Calculated properties

According to DFT (LDA), Zr2ZnIn [No. 139] has a density of electronic states g(E) within roughly 0.2 eV on either side of the Fermi level of 0.732 states/eV per atom and a mean Fermi velocity ⟨vF⟩ of 4.419 10⁵ m/s.
According to AM05, MgNi2Al [No. 123] has a density of electronic states g(E) within roughly 0.2 eV on either side of the Fermi level of 0.535 states/eV per atom, a mean Fermi velocity ⟨vF⟩ of 4.917 10⁵ m/s, an isotropic shear modulus μ (Hill approximation) of 55.95 GPa, a Hill Young's modulus EH of 145.5 GPa, a C11 of 162.5 GPa and a C12 of 100.6 GPa.
According to HISS, YCoSi [No. 129] (remark: doubtful: it relaxed to a cell whose proportions differ from the given one's by over 8%) has a density of electronic states g(E) within roughly 0.2 eV on either side of the Fermi level of 0.239 states/eV per atom, a spin polarization near EF of -5.20 % and a maximum local spin moment of 1.858 Bohr magnetons.
According to HSE12+SOC, Ir7Cu [No. 225] (remark: doubtful) has a density of electronic states g(E) within roughly 0.2 eV on either side of the Fermi level of 0.648 states/eV per atom.
At the DFT (LDA) level, Mg2Sc6N [No. 225] (remark: doubtful: the average over energy may be far from the value at the Fermi level itself, and can even change the other way) shows a density of electronic states g(E) within roughly 0.2 eV on either side of the Fermi level of 1.196 states/eV per atom.
According to DFT-r2SCAN, Sn3SiGe4 [No. 160] has a density of electronic states g(E) within roughly 0.2 eV on either side of the Fermi level of 0.110 states/eV per atom.
At the DFT-PBEsol level, alpha-Ti [P63/mmc] (-2% uniaxial strain along [0001]) shows a density of electronic states g(E) within roughly 0.2 eV on either side of the Fermi level of 1.128 states/eV per atom, a mean Fermi velocity ⟨vF⟩ of 2.687 10⁵ m/s, a direction-averaged Drude plasma frequency of 4.059 eV, a free-carrier plasma energy in the ab plane of 4.107 eV, an ωp ∥ c of 3.961 eV and a ρ0λ averaged over transport directions of 11.15 10⁻¹⁶ Ω m². In experiments on unstrained Ti (P63/mmc), the plasma energy is 2.52 eV (Drude fit by eye to infrared optical constants).
According to DFT (LDA), YRhZn [No. 63] has a density of electronic states g(E) within roughly 0.2 eV on either side of the Fermi level of 0.509 states/eV per atom.
At the DFT-r2SCAN level, Pd5Ge [C2/m] (on the lattice of Cu5Ge) shows a density of electronic states g(E) within roughly 0.2 eV on either side of the Fermi level of 0.595 states/eV per atom.
According to DFT (LDA), La2Rh [R-3m] (-0.8% biaxial strain in the (0001) plane) (remark: doubtful: it relaxed to a cell whose proportions differ from the given one's by over 8%) has a density of electronic states g(E) within roughly 0.2 eV on either side of the Fermi level of 0.975 states/eV per atom, a mean Fermi velocity ⟨vF⟩ of 4.058 10⁵ m/s, an energy relative to the unstrained structure of 0.615 meV atom⁻¹ and an average in-plane stress (tensile positive) of -0.446 GPa.
According to r2SCAN+SOC, HfMo2SiC4 [No. 156] has a density of electronic states g(E) within roughly 0.2 eV on either side of the Fermi level of 0.203 states/eV per atom.
At the DFT-HSE06 level, YAgP [P-6m2] shows a density of electronic states g(E) within roughly 0.2 eV on either side of the Fermi level of 0.425 states/eV per atom, a mean Fermi velocity ⟨vF⟩ of 5.149 10⁵ m/s, an isotropic shear modulus μ (Hill approximation) of 36.63 GPa, a Hill Young's modulus EH of 97.60 GPa, a C11 of 165.4 GPa and a C12 of 127.5 GPa.
At the DFT-r2SCAN level, PdNiSi2 [No. 123] shows a density of electronic states g(E) within roughly 0.2 eV on either side of the Fermi level of 0.331 states/eV per atom, a mean Fermi velocity ⟨vF⟩ of 6.705 10⁵ m/s, a direction-averaged Drude plasma frequency of 6.415 eV, a free-carrier plasma energy in the ab plane of 6.348 eV, an ωp ∥ c of 6.547 eV and a ρ0λ averaged over transport directions of 10.32 10⁻¹⁶ Ω m².
At the DFT-HSE06 level, Li2In [No. 139] (lattice fixed to that of Mg2In) shows a density of electronic states g(E) within roughly 0.2 eV on either side of the Fermi level of 0.263 states/eV per atom.
At the DFT-PBEsol level, La2SbTe [No. 166] shows a density of electronic states g(E) within roughly 0.2 eV on either side of the Fermi level of 0.465 states/eV per atom, a mean Fermi velocity ⟨vF⟩ of 5.817 10⁵ m/s, an isotropic shear modulus μ (Hill approximation) of 30.45 GPa, a Hill Young's modulus EH of 78.01 GPa, a C11 of 99.75 GPa and a C12 of 31.04 GPa.
According to DFT-r2SCAN, HfTa3Ga2N2 [No. 156] has a density of electronic states g(E) within roughly 0.2 eV on either side of the Fermi level of 0.346 states/eV per atom.
According to DFT-r2SCAN, TiOsTl2 [No. 216] has a density of electronic states g(E) within roughly 0.2 eV on either side of the Fermi level of 0.718 states/eV per atom and a mean Fermi velocity ⟨vF⟩ of 2.960 10⁵ m/s.
At the LAK level, Zr3TiBi2P2 [P3m1] shows a density of electronic states g(E) within roughly 0.2 eV on either side of the Fermi level of 0.300 states/eV per atom.
According to DFT (LDA), Mg4Cu2In [No. 166] has a density of electronic states g(E) within roughly 0.2 eV on either side of the Fermi level of 0.344 states/eV per atom.
At the r2SCAN+SOC level, IrAgCu2 [No. 25] shows a density of electronic states g(E) within roughly 0.2 eV on either side of the Fermi level of 0.685 states/eV per atom and a mean Fermi velocity ⟨vF⟩ of 3.298 10⁵ m/s.
At the WC level, Cr4N [No. 65] (at a pressure of 2.5 GPa) shows a density of electronic states g(E) within roughly 0.2 eV on either side of the Fermi level of 1.045 states/eV per atom.
According to r2SCAN+D3(BJ)+SOC, Zr4ZnSnC2 [No. 187] has a density of electronic states g(E) within roughly 0.2 eV on either side of the Fermi level of 0.526 states/eV per atom.
At the vdW-DF2 level, La3AuGa2 [No. 123] (remark: doubtful) shows a density of electronic states g(E) within roughly 0.2 eV on either side of the Fermi level of 1.116 states/eV per atom.
According to r2SCAN+SOC, TaNb3CN [No. 8] has a density of electronic states g(E) within roughly 0.2 eV on either side of the Fermi level of 0.576 states/eV per atom.
According to AM05, Tl2Au2Se3S [No. 38] (uniaxially strained by -1.2% along [010]) has a density of electronic states g(E) within roughly 0.2 eV on either side of the Fermi level of 0.082 states/eV per atom.
At the LAK level, LaSc2Ga2 [I4/mmm] shows a density of electronic states g(E) within roughly 0.2 eV on either side of the Fermi level of 0.703 states/eV per atom.
At the DFT-PBEsol level, TiVGe2Si2 [F222] (on the lattice of TiNbGe2Si2) shows a density of electronic states g(E) within roughly 0.2 eV on either side of the Fermi level of 0.405 states/eV per atom, a direction-averaged Drude plasma frequency of 3.618 eV and a ρ0λ averaged over transport directions of 19.78 10⁻¹⁶ Ω m².
At the LDA+SOC level, ZrAgAl [No. 187] shows a density of electronic states g(E) within roughly 0.2 eV on either side of the Fermi level of 0.714 states/eV per atom and a mean Fermi velocity ⟨vF⟩ of 3.522 10⁵ m/s.
At the DFT-r2SCAN level, InGa2Si [No. 47] (lattice fixed to that of InGa2Al) (remark: doubtful: the k-mesh, or the interpolation on it, may be too coarse) shows a density of electronic states g(E) within roughly 0.2 eV on either side of the Fermi level of 0.415 states/eV per atom and a mean Fermi velocity ⟨vF⟩ of 10.21 10⁵ m/s.
At the r2SCAN+SOC level, La2NiZn [No. 38] (biaxially strained by +1.5% in the (001) plane) shows a density of electronic states g(E) within roughly 0.2 eV on either side of the Fermi level of 0.895 states/eV per atom and a mean Fermi velocity ⟨vF⟩ of 2.466 10⁵ m/s.
According to WC, ZrTi2Ru [No. 123] has a density of electronic states g(E) within roughly 0.2 eV on either side of the Fermi level of 1.038 states/eV per atom and a mean Fermi velocity ⟨vF⟩ of 3.080 10⁵ m/s.
According to DFT-r2SCAN, TaWTi2C4 [No. 156] (lattice fixed to that of TaWMo2C4) has a density of electronic states g(E) within roughly 0.2 eV on either side of the Fermi level of 0.510 states/eV per atom.